ThPdSn in F-43m was studied in r2SCAN, where its a-axis length equals 6.779 Å, its crystallographic density D$_{x}$ equals 9.748 g/cm³, its average nearest-neighbor distance equals 2.935 Å and its smallest interatomic separation equals 2.935 Å.

Within PBEsol, D03 Fe$_{3}$Ga in Fm$\bar{3}$m is found to have an a-axis length of 5.697 Å, a crystallographic density D$_{x}$ of 8.522 g/cm³, an average nearest-neighbor distance of 2.467 Å and a smallest interatomic separation of 2.467 Å. As measured, Fe3Ga (Fm-3m) has a = 5.812 Å.

A sheet of B2S2Te was studied in PBE, where its a-axis length equals 3.124 Å and its thickness between the outermost atoms equals 6.526 Å.

Within PBEsol, Al substituting for Sn in Cd2TiSnO6 in R3 (1 in 4) is found to have an a-axis length of 5.332 Å, a cell parameter along the c axis of 14.86 Å, an average bond length at the dopant site (6 nearest neighbors) of 1.942 Å and a change in cell volume per atom of -1.957 %.